DFT results

[r2SCAN+D3(BJ)-ATM+SOC] zinc telluride (ZnTe): volume = 28.2 Å³/atom [experiment: volume 28.22 Å³/atom (diffraction)]
[PBEsol] ZnHg3Te4 in Cm: volume = 33.0 Å³/atom
[PET-OMat-S (machine-learned potential)] SnSi3C4 in P-43m: volume = 11.8 Å³/atom
[Stillinger-Weber (force field)] Cd₃S₄Zn in P-43m, no. 215: volume = 23.5 Å³/atom
[PET-OMat-S (machine-learned potential)] FeNbO₆Pb₂ in P4/mmm, no. 123, (100) biaxial strain, ε = +0.75%: volume = 13.5 Å³/atom
[LDA] AlAs₆Ga₆Sb in Cm, no. 8, under an applied pressure of 1 GPa: volume = 23.0 Å³/atom
[rev-vdW-DF2] HfTe2 in P-3m1, -2% biaxial strain in the (0001) plane: volume = 30.3 Å³/atom
[rigid-ion Morse (force field)] GeO₈Sn₃ in Cm, no. 8: volume = 13.1 Å³/atom
[MACE-MPA-0 (machine-learned potential)] FeB in Pnma, +1.2% uniaxial strain along [010]: volume = 7.8 Å³/atom [experiment: unstrained FeB (Pnma): volume 8.23 Å³/atom (300 K, diffraction)]
[PBEsol] Pb₁₀S₉Se in C2/m, no. 12, ε_[001] = +4.5%, uniaxial: volume = 26.4 Å³/atom
[SevenNet-l3i5 (machine-learned potential)] As₂BaO₈Pb₂ in P1, no. 1, (010) biaxial strain, ε = -1%: volume = 16.2 Å³/atom
[PBE] CsKO in F-43m, no. 216, (111) biaxial strain, ε = +1.6%: volume = 27.3 Å³/atom
[PBE] O₆Pb₂SnTi in R3m, no. 160, (0001) biaxial strain, ε = -2%: volume = 13.2 Å³/atom
[PBE+D2] tetramanganese nitride (Mn₄N) in Pm-3m, no. 221 (remark: doubtful): volume = 10.2 Å³/atom [experiment: volume 11.57 Å³/atom (diffraction)]
[MACE-MPA-0 (machine-learned potential)] Hf₂N₃Nb in I4/mmm, no. 139, ε_[001] = -2.4%, uniaxial: volume = 11.4 Å³/atom
[PBEsol] CuAlTi2O6 in R3, -1.5% biaxial strain in the (0001) plane: volume = 9.5 Å³/atom
[PBEsol] Ga2AlAs3 in Imm2: volume = 23.0 Å³/atom
[PBEsol] cubic germanium(II) telluride: volume = 25.7 Å³/atom [experiment: volume 26.81 Å³/atom (diffraction)]
[PBE] thortveitite-type Mg2As2O7 in C2/m, +1% uniaxial strain along [100]: volume = 12.3 Å³/atom [experiment: unstrained Mg2As2O7 (C2/m): volume 11.77 Å³/atom (diffraction)]
[PET-MAD-S 1.6 (machine-learned potential)] Sr2TiSnO6 in I4/m: volume = 12.6 Å³/atom
[PET-OMat-S (machine-learned potential)] Co₆MoTa in P-6m2, no. 187: volume = 11.7 Å³/atom
[PET-OMAD-S (machine-learned potential)] Ti5Si3 in P63/mcm: volume = 15.0 Å³/atom [experiment: volume 15.57 Å³/atom (diffraction)]
[PBEsol] O₇Sr₃TiZr in I4mm, no. 107: volume = 13.8 Å³/atom
[LDA] C₃O₈Sn in C2/m, no. 12: volume = 8.7 Å³/atom
[PBE] CuAu-ordered GaInSb₂, (110) biaxial strain, ε = -4.5%: volume = 31.6 Å³/atom
[PBE] AgCu₇O₄ in R-3m, no. 166: volume = 13.8 Å³/atom
[PBEsol] red copper oxide (Cu₂O) in R-3m, no. 166, ε_[1-100] = +1.2%, uniaxial: volume = 20.2 Å³/atom [experiment: unstrained Cu2O (Pn-3m): volume 12.97 Å³/atom (diffraction)]
[MACE-MPA-0 (machine-learned potential)] PbAsO3 in Fm-3m: volume = 13.2 Å³/atom
[PBEsol] Ga4SeS3 in Pm: volume = 22.8 Å³/atom
[MACE-MPA-0 (machine-learned potential)] Al₃O₄ in Imma, no. 74, under an applied pressure of 1.5 GPa (remark: doubtful: it relaxed to a cell whose proportions differ from the given one's by over 8%): volume = 9.6 Å³/atom
[CHGNet 0.3.0 (machine-learned potential)] CaCu5-type lanthanum pentanickel, (0001) biaxial strain, ε = +1%: volume = 14.3 Å³/atom [experiment: unstrained LaNi5 (P6/mmm): volume 14.46 Å³/atom (diffraction)]
[GFN1-xTB (tight binding)] MoW₇ in P-4m2, no. 115, ε_[110] = +3%, uniaxial: volume = 17.9 Å³/atom